DFT results

Calculations on CoBr2 (P-3m1) (on the r2SCAN+D3 structure) with DFT-HSE06 (remark: on the structure from r²SCAN+D3) yield an optical dielectric constant of 4.07. Experiment gives TaC (Fm-3m) a shear modulus of 221 GPa, a Young's modulus of 560 GPa, a Poisson's ratio of 0.24 (experiment of Brown et al. 1966), a C11 of 550 GPa (B1, single crystal, neutron data) and a C12 of 150 GPa (B1, single crystal, neutron data). Calculations on cubic TaC with OFR2 yield an orientation-averaged shear modulus G of 222 GPa, a tensile modulus (isotropic) of 545 GPa, an isotropic Poisson's ratio of 0.230, a stiffness matrix element C11 of 744 GPa, a stiffness matrix element C12 of 133 GPa and a stiffness matrix element C13 of 133 GPa. When RbBr (Fm-3m) is measured, the band gap is 7.2 eV. With G0W0@r²SCAN, we obtain for rock-salt RbBr (cell and ions relaxed in r2SCAN+rVV10) a theoretical direct gap E_g^dir of 7.40 eV. As measured, FeWO4 (P2/c) has a volume of 11.13 Å³/atom (diffraction). With AM05, we obtain for wolframite-type FeWO4 a volume per atom of 10.8 Å^3/atom. Experimentally, MoC (hexagonal) has a Poisson's ratio of 0.204. With optB86b-vdW, we obtain for gamma'-MoC (P63/mmc) an orientation-averaged shear modulus G of 141 GPa, a tensile modulus (isotropic) of 372 GPa, an isotropic Poisson's ratio of 0.320, a stiffness matrix element C11 of 521 GPa, a stiffness matrix element C12 of 165 GPa and a stiffness matrix element C13 of 318 GPa. In experiments on CdTe (F-43m), the formation enthalpy is -100 kJ/mol (metal solution calorimetry). Calculations on CdTe with DFT-r2SCAN yield an E_f of -0.57 eV per atom. Measurements on ZnMn2O4 (I41/amd) find a volume of 10.80 Å³/atom (diffraction). With r²SCAN0, we obtain for spinel ZnMn2O4 a volume per atom of 10.6 Å^3/atom. With G0W0@r²SCAN with spin-orbit coupling, we obtain for orthorhombic LaFeO3 (No. 62) (at the r2SCAN+U geometry) a theoretical energy band gap of 2.83 eV. In the lab, ZnS (F-43m) shows a static permittivity of 8.9 (300 K, oscillator fit to infrared reflectivity). Calculations on zinc-blende ZnS (F-43m) with PBE+D3 yield a static dielectric constant of 8.9. With r²SCAN+rVV10, we obtain for Ta2AlC MAX phase (No. 194) an E_f of -0.60 eV per atom. Calculations on Pb3BiV3O12 (Cc) with r²SCAN, corrected for spin-orbit coupling yield a theoretical direct gap E_g^dir of 2.77 eV. In the lab, ZrCl4 (P2/c) shows a volume of 27.82 Å³/atom (diffraction). With PET-OMat (a learned potential that was trained on PBE), at its own relaxed structure and not DFT's, we obtain for ZrCl4 (No. 13) a volume per atom of 34.5 Å^3/atom. Experimentally, Th2S3 (Pnma) has a = 10.99, b = 3.96, c = 10.85 Å (diffraction, on the paper's own axes). With MS2, we obtain for Th2S3 (No. 62) a unit cell dimension a of 10.818 Å, a lattice constant b of 3.903 Å and a lattice constant c of 10.859 Å. As measured, Cu2ZnGeSe4 (I-42m) has a = 5.606 Å (reported as stannite, Cu/Zn disorder likely, X-ray diffraction). With DFT-r2SCAN, we obtain for stannite-type Cu2ZnGeSe4 a unit cell dimension a of 5.579 Å and a lattice constant c of 11.186 Å. In experiments on CeO2 (Fm-3m), the highest zone-centre phonon is 465 cm⁻¹ (fluorite). With revTPSS, we obtain for cubic CeO2 (remark: without LO-TO splitting) a highest-frequency Γ mode without LO–TO splitting of 432 1/cm. Measurements on Sb2Te3 (R-3m) find a highest zone-centre phonon of 165 cm⁻¹ (rhombohedral, Raman spectroscopy). With PBE+D3, we obtain for rhombohedral Sb2Te3 (No. 166) (remark: without LO-TO splitting) a highest-frequency Γ mode without LO–TO splitting of 167 1/cm.